Calculated properties

We ran r2SCAN-L on Zn3S2Te (space group I-4m2) (-0.5% uniaxial strain along [001]) and found that its volume is 22.3 Å³ per atom.
We ran PET-OMAD-S (machine-learned potential) on Al2Se2Te (space group I41md, No. 109) and found that its volume is 28.0 Å³ per atom.
When Ca2CdTeO6 (space group Fm-3m, No. 225) is calculated with DFT-PBEsol, the volume is 13.5 Å³ per atom.
When δ-GaSe (space group P63mc, No. 186) (+2% uniaxial strain along [11-20]) is calculated with r2SCAN+D3(BJ), the volume is 24.8 Å³ per atom. Experimentally, unstrained GaSe (P63mc) has a volume of 24.41 Å³/atom (diffraction).
When Mg2Nb2Ti (space group I4/mmm) is calculated with WC, the volume is 18.6 Å³ per atom.
We ran SevenNet-l3i5+D3(BJ) (machine-learned potential) on Cd2Sn2As2BiSb (space group C2, No. 5) (at 1 GPa) (remark: doubtful: it relaxed to a cell whose proportions differ from the given one's by over 8%) and found that its volume is 30.7 Å³ per atom.
We ran DFT-PBEsol on L12 Ni3Si (-1% uniaxial strain along [110]) and found that its volume is 10.3 Å³ per atom.
We ran rMS-RPBEl on TaPt (space group R-3m, No. 166) and found that its volume is 16.2 Å³ per atom.